DFT results

| crystal | space group | case | functional | remark | result | observed |
|---|---|---|---|---|---|---|
| Al5P2Sb3 | Imm2 | - | rev-vdW-DF2 | - | theoretical maximum bandgap in the neighbourhood of the Fermi energy 0.476 eV; theoretical energy gap between occupied and unoccupied states 0.476 eV | - |
| AgCd2AlO4 | I-42m | Bi-for-Cd substitution, 1 in every 8 substituted | HSE06 | - | theoretical maximum bandgap in the neighbourhood of the Fermi energy 1.918 eV; theoretical energy gap between occupied and unoccupied states 0.000 eV | - |
| Pb3Sn2S4Se | Imm2 | - | HSE06 | - | theoretical maximum bandgap in the neighbourhood of the Fermi energy 0.271 eV; theoretical energy gap between occupied and unoccupied states 0.271 eV | - |
| RbHgGaF6 | P312 | neutral interstitial F, cell size N_atoms = 27 | HISS | - | theoretical maximum bandgap in the neighbourhood of the Fermi energy 4.909 eV; theoretical energy gap between occupied and unoccupied states 0.728 eV; M_tot per cell 1 μ_B; maximum spin magnetic moment on a single atom 0.590 μ_B | - |
| Ir3Si7 | Im-3m | - | HSE06 | - | theoretical maximum bandgap in the neighbourhood of the Fermi energy 0.821 eV; theoretical energy gap between occupied and unoccupied states 0.821 eV | - |
| Ba2LaNbO6 | C2/m | Pb-for-Nb substitution, 1 in every 4 substituted | HSE06 | - | theoretical maximum bandgap in the neighbourhood of the Fermi energy 3.512 eV; theoretical energy gap between occupied and unoccupied states 0.000 eV; M_tot per cell 1 μ_B; maximum spin magnetic moment on a single atom 0.176 μ_B | - |
| SrCaMgPSb | Cmc21 | - | PBEsol | - | theoretical maximum bandgap in the neighbourhood of the Fermi energy 0.786 eV; theoretical energy gap between occupied and unoccupied states 0.786 eV | - |
| 2H-ScCuO2 | - | Cr-for-Sc substitution, dopant: Cr, 12.5% | PBEsol+U+SOC | - | theoretical maximum bandgap in the neighbourhood of the Fermi energy 2.301 eV; theoretical energy gap between occupied and unoccupied states 2.301 eV | undoped ScCuO2 (phase not stated): band gap 3.5 eV |
| Cd16PS11Te4 | I-4m2 | - | r2SCAN | - | theoretical maximum bandgap in the neighbourhood of the Fermi energy 1.055 eV; theoretical energy gap between occupied and unoccupied states 0.000 eV | - |
| spinel GeCu2O4 | I41/amd | - | HSE06 | - | theoretical maximum bandgap in the neighbourhood of the Fermi energy 3.186 eV; theoretical energy gap between occupied and unoccupied states 3.186 eV; maximum spin magnetic moment on a single atom 0.762 μ_B | ordered moment 0.89 μB (for Cu, 2 K, neutron powder diffraction) |
| Ga5Al2As5Sb2 | P1 | neutral Al on the As site (site 1 of 5), cell size N_atoms = 28 | TASK | - | theoretical maximum bandgap in the neighbourhood of the Fermi energy 1.098 eV; theoretical energy gap between occupied and unoccupied states 0.000 eV | - |
| La2NiPtO6 | C2/m | neutral Pt-on-La antisite, 30-atom cell | HSEsol | not the ground state; doubtful: the moment doesn't fit the electron count, so bands are partly filled on this k-mesh | theoretical maximum bandgap in the neighbourhood of the Fermi energy 1.321 eV; theoretical energy gap between occupied and unoccupied states 0.000 eV; M_tot per cell 6 μ_B; maximum spin magnetic moment on a single atom 1.717 μ_B | - |
| LaZnSbS | R-3m | Te-for-Sb substitution, 1 in every 8 substituted | HSE06 | - | theoretical maximum bandgap in the neighbourhood of the Fermi energy 0.267 eV; theoretical energy gap between occupied and unoccupied states 0.000 eV | - |
| 1T-PtS2 | P-3m1 | - | HISS | - | theoretical maximum bandgap in the neighbourhood of the Fermi energy 1.489 eV; theoretical energy gap between occupied and unoccupied states 1.489 eV | band gap 0.95 eV |
| Ruddlesden-Popper Ba2SnO4 | - | Li-for-Sn substitution, 1 in every 5 substituted | r²SCAN+D3(BJ)-ATM | - | theoretical maximum bandgap in the neighbourhood of the Fermi energy 3.330 eV; theoretical energy gap between occupied and unoccupied states 0.000 eV | - |
| Na3Mn2SbO6 | C2/m | - | HISS | - | theoretical maximum bandgap in the neighbourhood of the Fermi energy 3.809 eV; theoretical energy gap between occupied and unoccupied states 3.809 eV; maximum spin magnetic moment on a single atom 4.472 μ_B | - |
| AgC4NH3I | P-1 | - | HSE06+D3(BJ) | - | theoretical maximum bandgap in the neighbourhood of the Fermi energy 2.628 eV; theoretical energy gap between occupied and unoccupied states 2.628 eV | optical gap 2.92 eV (powder, diffuse reflectance) |
| CaAl2O4 | P21/m | Sn-for-Al substitution (site 1 of 2), 1 in every 8 substituted | HSE06 | - | theoretical maximum bandgap in the neighbourhood of the Fermi energy 3.642 eV; theoretical energy gap between occupied and unoccupied states 1.145 eV; M_tot per cell 1 μ_B; maximum spin magnetic moment on a single atom 0.171 μ_B | - |
| Bi2Sb4S2Te7 | P3m1 | - | HSE06+D3(BJ) | - | theoretical maximum bandgap in the neighbourhood of the Fermi energy 0.263 eV; theoretical energy gap between occupied and unoccupied states 0.263 eV | - |
| MgC2 | P42/mnm | Be-for-C substitution, 1 in every 32 substituted | HSE06 | - | theoretical maximum bandgap in the neighbourhood of the Fermi energy 2.543 eV; theoretical energy gap between occupied and unoccupied states 2.543 eV | - |
| Zn5S2Se3 | Cm | Ga-for-Zn substitution (site 3 of 3), 1 in every 15 substituted | r2SCAN | doubtful: the moment doesn't fit the electron count, so bands are partly filled on this k-mesh | theoretical maximum bandgap in the neighbourhood of the Fermi energy 1.608 eV; theoretical energy gap between occupied and unoccupied states 0.000 eV | ZnS0.4Se0.6 (alloy, F-43m): band gap 2.83 eV (film, optical transmittance) |
| MnZnTi2O6 | R3 | - | HSE06 | - | theoretical maximum bandgap in the neighbourhood of the Fermi energy 3.197 eV; theoretical energy gap between occupied and unoccupied states 3.197 eV; maximum spin magnetic moment on a single atom 4.325 μ_B | - |
| sodalite-type Cd4Al6O12S | - | neutral Cd on the Al site, cell size N_atoms = 46 | evGW@r²SCAN | - | theoretical maximum bandgap in the neighbourhood of the Fermi energy 2.381 eV | - |
| pyrite-type GeN2 | Pa-3 | As-for-N substitution, 1 in every 16 substituted | r²SCAN+D3(BJ) | - | theoretical maximum bandgap in the neighbourhood of the Fermi energy 1.682 eV; theoretical energy gap between occupied and unoccupied states 1.682 eV | - |
| Ba4GaTaO8 | Cmmm | Rb substituting for Ba (site 1 of 2), 25% Rb | HISS | - | theoretical maximum bandgap in the neighbourhood of the Fermi energy 2.531 eV; theoretical energy gap between occupied and unoccupied states 2.451 eV; M_tot per cell 1 μ_B; maximum spin magnetic moment on a single atom 0.880 μ_B | - |
| Sr2CrNbO6 | C2/m | neutral interstitial O, cell size N_atoms = 30 | HSE06 | not the ground state | theoretical maximum bandgap in the neighbourhood of the Fermi energy 3.215 eV; theoretical energy gap between occupied and unoccupied states 3.215 eV; M_tot per cell 9 μ_B; maximum spin magnetic moment on a single atom 2.538 μ_B | undoped Sr2CrNbO6 (Fm-3m): band gap 2.36 eV (diffuse reflectance) |
| LiZrPdIn | F-43m | Hg substituting for In, 1 in 8 | optB88-vdW | - | theoretical maximum bandgap in the neighbourhood of the Fermi energy 0.640 eV; theoretical energy gap between occupied and unoccupied states 0.000 eV | - |
| K2NiF4-type Ba2ZrO4 | - | Lu-for-Ba substitution, 1 in every 10 substituted | HSE06 | doubtful: the k-mesh, or the interpolation on it, may be too coarse | theoretical maximum bandgap in the neighbourhood of the Fermi energy 4.496 eV; M_tot per cell 0.500 μ_B; maximum spin magnetic moment on a single atom 0.046 μ_B | - |
| Ga2Al3N5 | I-4m2 | neutral Ga vacancy, cell size N_atoms = 50 | PBEsol | - | theoretical maximum bandgap in the neighbourhood of the Fermi energy 2.178 eV; theoretical energy gap between occupied and unoccupied states 0.526 eV | Ga2Al3N5 (alloy, P63mc): band gap 5.0 eV (film, 10 K, band-edge photoluminescence peak) |
| RaSrHfSnO6 | F-43m | Y-for-Ra substitution, 1 in every 4 substituted | HSE06 | - | theoretical maximum bandgap in the neighbourhood of the Fermi energy 5.280 eV; theoretical energy gap between occupied and unoccupied states 0.000 eV | - |
| In3BN4 | P63mc | C-for-N substitution (site 1 of 2), 1 in every 16 substituted | HSE06 | - | theoretical maximum bandgap in the neighbourhood of the Fermi energy 0.398 eV; theoretical energy gap between occupied and unoccupied states 0.000 eV | - |
| chalcopyrite ZnGeP2 | - | - | LDA | - | theoretical maximum bandgap in the neighbourhood of the Fermi energy 1.019 eV; theoretical energy gap between occupied and unoccupied states 1.019 eV | band gap 2.0 eV (single crystal, absorption edge and electroreflectance) |